tetragonal zinc(II) oxide (P4_2/mmc)
functional: HSE06
volume: 12.0 Å³ per atom
experiment: ZnO (P63mc): volume 11.90 Å³/atom (298 K, diffraction)

monoclinic Sc6Sn2SiTe3 (C2/m)
functional: PET-OMAD-S (machine-learned potential)
volume: 23.8 Å³ per atom

BiMoN3 (Cmcm)
functional: WC
volume: 14.3 Å³ per atom

orthorhombic HfZrPt2Ga4 (Amm2)
functional: HSE06
volume: 16.7 Å³ per atom

rhombohedral B2NP (R3m), +1.5% biaxial strain in the (0001) plane
functional: PBEsol
volume: 8.9 Å³ per atom

orthorhombic BAl3P2As2 (Pmm2)
functional: LDA
volume: 18.9 Å³ per atom

trigonal Ga2Al2N3As (P3m1), +3% biaxial strain in the (0001) plane
functional: HSE06
volume: 13.8 Å³ per atom

VZn3 (P63/mmc)
functional: PBEsol
volume: 13.4 Å³ per atom
experiment: VZn3 (Pm-3m): volume 14.24 Å³/atom (diffraction)

hexagonal NaAlAsH (P6_3mc), at 12 GPa
functional: HSE06
volume: 15.0 Å³ per atom

monoclinic Ca2CdIBr5 (Cm), -1.2% uniaxial strain along [010]
functional: PET-OMAD-S+D3(BJ) (machine-learned potential)
volume: 29.6 Å³ per atom

SnGeSeTe (R3m)
functional: PBEsol
volume: 26.4 Å³ per atom

tetragonal Sc3Zr (P4/mmm)
functional: LDA
volume: 22.1 Å³ per atom

wulfenite (lead(II) molybdate), at 6 GPa
functional: AM05
volume: 13.7 Å³ per atom
experiment: PbMoO4 (I41/a) at ambient pressure: volume 14.90 Å³/atom (diffraction)

L12 Mn3Ge, +2% biaxial strain in the (001) plane
functional: LDA
volume: 11.3 Å³ per atom

orthorhombic Sc3InN4 (Pmmm), -2.4% biaxial strain in the (010) plane
functional: PBEsol
volume: 11.2 Å³ per atom

tetragonal PtMn (P4/mmm), +0.8% uniaxial strain along [001]
functional: PBEsol
volume: 13.9 Å³ per atom
experiment: unstrained PtMn (P4/mmm): volume 13.79 Å³/atom (diffraction)

hexagonal Ti2Sn (P6_3/mmc)
functional: HSE06
volume: 17.9 Å³ per atom
experiment: volume 17.81 Å³/atom (diffraction)

rhombohedral SrAu3 (R-3m)
functional: BEEF-vdW
volume: 25.4 Å³ per atom

dhcp Pd (P63/mmc)
functional: WC
volume: 14.7 Å³ per atom
experiment: Pd (Fm-3m): volume 14.75 Å³/atom (diffraction)

Ga3P2Sb (I-4m2), +0.8% biaxial strain in the (001) plane
functional: r2SCAN
volume: 23.1 Å³ per atom

trigonal W2TiMoTe8 (P3m1)
functional: r²SCAN+rVV10
volume: 26.2 Å³ per atom

TiNbMoCu (F-43m), -1% biaxial strain in the (001) plane
functional: TM
volume: 15.3 Å³ per atom

monoclinic CdMg4S2Te3 (Cm)
functional: SOGGA
volume: 28.6 Å³ per atom

monoclinic Ca2Hf3O8 (C2/m)
functional: PBEsol
volume: 13.9 Å³ per atom

monoclinic Sn3Pb3C4Ge2 (Cm)
functional: PBEsol
volume: 20.8 Å³ per atom

Zr2S (P63/mmc), -0.75% uniaxial strain along [0001]
functional: PET-OMAD-S (machine-learned potential)
volume: 19.7 Å³ per atom

trigonal InGa5Sb5As (P3m1)
functional: r2SCAN
volume: 28.9 Å³ per atom

rhombohedral In2GaAl2As5 (R3m), at 1 GPa
functional: r2SCAN
volume: 24.7 Å³ per atom

orthorhombic Rb2PdTe2 (Immm)
functional: PBEsol
volume: 34.2 Å³ per atom

HgBe5S3Se3 (P3m1)
functional: LDA
volume: 16.8 Å³ per atom

monoclinic YAlN2 (P2/m)
functional: AM05
volume: 11.5 Å³ per atom

orthorhombic V2MoO8 (Cmm2), +1% uniaxial strain along [100]
functional: r2SCAN
volume: 13.1 Å³ per atom
experiment: unstrained V2MoO8 (Cmm2): volume 13.18 Å³/atom (diffraction)